formula, symmetry, theory, theoretical band gap [eV], measured
cubic lead fluoride (PbF₂), Fm3̄m, HSE06, 5.72, "band gap 5.84 eV (298 K, reflectance)"